Q: What does rSCAN give for BAlPSb (R3m) (at 4 GPa)?
A: The computed electronic band gap is 0.00 eV.

Q: What does PET-MAD-S 1.6 (machine-learned potential) give for In₃PAsSb (P3m1)?
A: The volume is 29.5 Å³/atom.

Task: estimate the DFT-r2SCAN result for the Li-Au compound Li₂Au (I4/mcm).
Answer: E_form -0.44 eV/atom

Task: estimate the DFT-PBEsol result for the Ir-Co-Ni-Al compound IrCo₂NiAl₄ (Pmm2).
Answer: D_calc 8.232 g/cm³, average nearest-neighbor distance 2.460 Å, unit-cell parameter a 2.880 Å, b-axis length 4.093 Å, lattice parameter c 8.158 Å and ⟨dNN⟩ (Co site, 14-fold coordination) 2.650 Å

Q: What does PBEsol+D3 give for AsSbSeTe₂ (Imm2)?
A: The electronic DOS in a window of about ±0.2 eV centered on the Fermi energy is 0.600 states/eV per atom.

Task: estimate the DFT (LDA) result for the Ru-Ta-Ag compound RuTaAg₂ (Imm2) (at 3 GPa).
Answer: electronic DOS in a window of about ±0.2 eV centered on the Fermi energy 0.535 states/eV per atom and average vF 3.893 10⁵ m/s

Q: What does DFT (LDA) give for Na2Au2TeSe (P4mm) (at 1 GPa)?
A: The volume is 21.5 Å³/atom.

Q: What does DFT-r2SCAN give for La₂AgInSb₄ (lanthanum silver indium antimonide) (P4̄m2)?
A: The unit-cell parameter a is 4.437 Å, the lattice parameter c is 11.46 Å, the D_calc is 7.270 g/cm³, the average nearest-neighbor distance is 3.151 Å, the distance from indium to the closest atom in its first coordination shell is 3.072 Å and the longest In–neighbour distance in the first coordination sphere is 3.138 Å.

In the lab, unstrained CuGaSe2 (I-42d) shows a volume of 21.76 Å³/atom (293 K, diffraction).
Q: What does PBEsol+D3(BJ) give for chalcopyrite CuGaSe₂ (+0.5% uniaxial strain along [001])?
A: The volume is 21.5 Å³/atom.

Task: estimate the HSE06@PBE result for Cd₂SeTe (P3m1).
Answer: computed lowest direct bandgap 0.988 eV

Task: estimate the SevenNet-0 (machine-learned potential) result for LiSrLaHf₃O₉ (P3m1).
Answer: E_form -3.29 eV/atom

Task: estimate the PBE+D3(BJ) result for AsSbSe3 (R3m) (remark: without LO-TO splitting).
Answer: ω_max(Γ) 226 cm⁻¹

Q: What does DFT-PBEsol give for the Ni-Cu-Al compound NiCuAl (F4̄3m) (on the lattice of RuCuAl)?
A: The electronic DOS in a window of about ±0.2 eV centered on the Fermi energy is 0.566 states/eV per atom, the average vF is 6.873 10⁵ m/s and the max. atomic spin moment ms is 0.000 μ_B.

In experiments on SiC (R3m), the band gap is 2.86 eV (21R, exciton energy gap, at 4.2 or 6 K).
Task: estimate the PBE+D3(BJ) result for 21R-SiC.
Answer: computed electronic band gap 1.92 eV

Q: What does LDA (VWN) give for InGaS₂ (indium gallium sulfide) (P6₃mc)?
A: The computed lowest direct bandgap is 0.749 eV.

Q: What does DFT-PBEsol give for YScInN₃ (yttrium scandium indium nitride) (Imm2)?
A: The volume is 12.7 Å³/atom.

Task: estimate the HSEsol result for the Al-Ga-Bi compound Al₃GaBi₄ (P4̄3m).
Answer: computed electronic band gap 0.00 eV

Q: What does DFT-PBEsol give for SnHfSi2O8 (Pmmm)?
A: The volume is 10.1 Å³/atom.

Q: What does HSE06@PBE give for Ga₂AlPAs₂ (Pm) (-2% biaxial strain in the (001) plane)?
A: The computed electronic band gap is 1.73 eV.

Q: What does DFT-PBEsol give for Sn₃N₄ (tin nitride) (I4̄3d)?
A: The E_form is 0.20 eV/atom.

Q: What does DFT-PBE give for ZrHfTi₂O₈ (zirconium hafnium titanium oxide) (P1̄) (+2% biaxial strain in the (001) plane)?
A: The longest Ti–neighbour distance in the first coordination sphere is 2.084 Å and the strain along the (001) plane normal is -1.412 %.

Measurements on Cs6OCl4 (R-3c) find a volume of 38.18 Å³/atom (diffraction).
Q: What does PET-OMat-S+D3(BJ) (machine-learned potential) give for Cs₆OCl₄ (R3̄c)?
A: The volume is 38.8 Å³/atom.

Q: What does DFT (LDA) give for Mg₆PAs₃ (R3̄m)?
A: The computed lowest direct bandgap is 0.656 eV.

Task: estimate the DFT-PBEsol result for ZrNb₄C₂N₃ (R3m) (+1.6% biaxial strain in the (0001) plane, other dimensions held).
Answer: average nearest-neighbor distance 2.224 Å, distance from niobium to the closest atom in its first coordination shell 2.197 Å and longest Nb–neighbour distance in the first coordination sphere 2.287 Å